First-principles data

We ran HSE06 on In3GaSe3S in P3m1 ((0001) plane strained biaxially by +1%) and found that its calculated E_gap is 0.96 eV. Measurements on unstrained Si3N4 (amorphous) find a band gap of 5.0 eV (approximate value). When β-silicon nitride (applied [11-20]–[1-100] shear of +4.5%) is calculated with HSE06@PBE, the calculated E_gap is 5.76 eV. When simple cubic Ge in Pm-3m is calculated with rSCAN, the calculated E_gap is 0.00 eV. We ran HSE06 on a freestanding sheet of TiMoSe3Te (at the lattice parameters of WMoSe3Te) and found that its calculated E_gap is 0.00 eV. We ran HSE06@PBE on PbB2SnO6 in R-3 and found that its calculated E_gap is 4.88 eV. We ran PBE on BaSrNiAsO6 in P4/nmm and found that its calculated E_gap is 0.00 eV. We ran PBEsol on a freestanding sheet of TaNbS2Se2 (-2% uniaxial strain along the shortest lattice vector) and found that its calculated E_gap is 0.00 eV. In experiments on RbZn2BO3Cl2 (R32), the optical gap is 6.25 eV (UV absorption edge). We ran HSE06@PBE on RbZn2BO3Cl2 in R32 and found that its calculated E_gap is 5.69 eV. We ran PBE on Ta2VC3 (tantalum vanadium carbide) in I4/mmm and found that its calculated E_gap is 0.00 eV. Experimentally, unstrained Ta2O5 (phase not stated) has a band gap of 4.1 eV (approximate value). We ran HSE06@PBE on Ta2O5 (tantalum pentoxide) in Cmmm ((100) plane strained biaxially by +1%) and found that its calculated E_gap is 3.96 eV. When AlBN2 in P-3m1 is calculated with HSE06, the calculated E_gap is 3.45 eV. We ran GW (G0W0@PBE) on Al2PSb in R3m and found that its calculated E_gap is 1.10 eV. We ran HSE06@PBE on orthorhombic zinc silicon nitride and found that its calculated E_gap is 4.67 eV. When WMoS2Se2 (alloy, P63/mmc) is measured, the optical gap is 1.74 eV (nanostructure, UV-Vis absorbance). We ran GW (G0W0@PBEsol) on WMoS2Se2 in R3m (at 3 gigapascals) and found that its calculated E_gap is 0.84 eV. We ran PBE0 on ScBiMn2O6 in R3 (+1.2% uniaxial strain along [0001]) and found that its calculated E_gap is 1.33 eV. When Lu4Ti3O12 (lutetium titanium oxide) in R-3 (at 8 gigapascals) is calculated with r2SCAN, the calculated E_gap is 3.17 eV.